Simulation summary

With DFT-PBEsol, we obtain for FeZr2Ga2 [P4/mbm] a volume per atom of 17.0 Å³ per atom.

With DFT-PBEsol, we obtain for Sc5SiSeS3 [Cm] a volume per atom of 18.1 Å³ per atom.

Calculations on HfPtAu7 [Imm2] with DFT-PBEsol yield a volume per atom of 17.1 Å³ per atom.

With DFT-r2SCAN, we obtain for RhSn4 [P3121] (2 GPa) a volume per atom of 22.8 Å³ per atom.

With DFT-r2SCAN, we obtain for V2Pt3 [Immm] (4.5 GPa) a volume per atom of 14.1 Å³ per atom.

With DFT-HSE06, we obtain for Ru4NiAl5 [C2/m] (-1.5% uniaxial strain along [010]) a volume per atom of 12.8 Å³ per atom.

In the lab, C6H4F8N2O6 (P-1) shows a volume of 11.69 Å³/atom (293 K, diffraction). With rVV10, we obtain for C6H4F8N2O6 [P-1] a volume per atom of 10.5 Å³ per atom.

Calculations on Y2HgAl [P4/mmm] with PET-OMat-S (machine-learned potential) yield a volume per atom of 24.7 Å³ per atom.

With DFT-r2SCAN, we obtain for Pt7Ge [Fm-3m] (under uniaxial strain of +2% in the [110] direction) a volume per atom of 15.3 Å³ per atom.

Calculations on PbHgSe2 [Pmc21] with DFT-HSE06 yield a volume per atom of 33.9 Å³ per atom.

Calculations on Mg2Hg3Te5 [I-4m2] ((001) plane strained biaxially by +1.6%) with DFT-r2SCAN yield a volume per atom of 35.1 Å³ per atom.

Calculations on Ti3Ta2N4 [C2/m] (at 4 GPa) with BLYP yield a volume per atom of 11.2 Å³ per atom.